[WC] Zn2CdNiO4 (space group Amm2) (remark: doubtful: it includes the strain energy of another functional's geometry): formation energy from the elements = -1.12 eV/atom
[PET-OMat-S (machine-learned potential)] MnMgSe2 (space group Cm): formation energy from the elements = -0.83 eV/atom
[PBE] Cr2CuS4 (space group C2/m) (remark: not the ground state): formation energy from the elements = -0.52 eV/atom
[PBE] Mn5B2P (space group I4/mcm): formation energy from the elements = -0.47 eV/atom
[SevenNet-l3i5 (machine-learned potential)] SnIn6AlZr10 (space group P-31m): formation energy from the elements = -0.35 eV/atom
[PBE] Sr2NaO6I (space group Fm-3m) (remark: doubtful: it includes the strain energy of another functional's geometry): formation energy from the elements = -1.47 eV/atom
[PBEsol] InB2P3 (space group Imm2): formation energy from the elements = -0.11 eV/atom
[PBEsol] TaAlO4 (space group Cmc21): formation energy from the elements = -2.76 eV/atom
[r2SCAN+D3(BJ)] rutile GeO2 (space group P42/mnm) (remark: doubtful: it includes the strain energy of another functional's geometry): formation energy from the elements = -1.87 eV/atom [measured: formation enthalpy -580.1 kJ/mol (298.15 K)]
[WC] SnTi2PbO6 (space group P4/mmm) (remark: doubtful: it includes the strain energy of another functional's geometry): formation energy from the elements = -2.52 eV/atom
[SevenNet-l3i5 (machine-learned potential)] ordered IrNi3Ge0.5Si1.5 (space group Pm): formation energy from the elements = -0.50 eV/atom
[r2SCAN] Cd2SSe (space group Cm), Cm order with 50% unlike pairs: formation energy from the elements = -0.77 eV/atom
[rSCAN] TaBiPb2O6 (space group Amm2): formation energy from the elements = -1.90 eV/atom
[PET-OMAD-S (machine-learned potential)] ordered Mg0.25Zn0.75S0.5Se0.5 (space group Cm): formation energy from the elements = -0.86 eV/atom
[PBEsol] CeSrH6 (space group R-3m): formation energy from the elements = -0.50 eV/atom
[PET-MAD-S 1.6 (machine-learned potential)] ordered InP0.5As0.5 (space group I-42d): formation energy from the elements = -0.38 eV/atom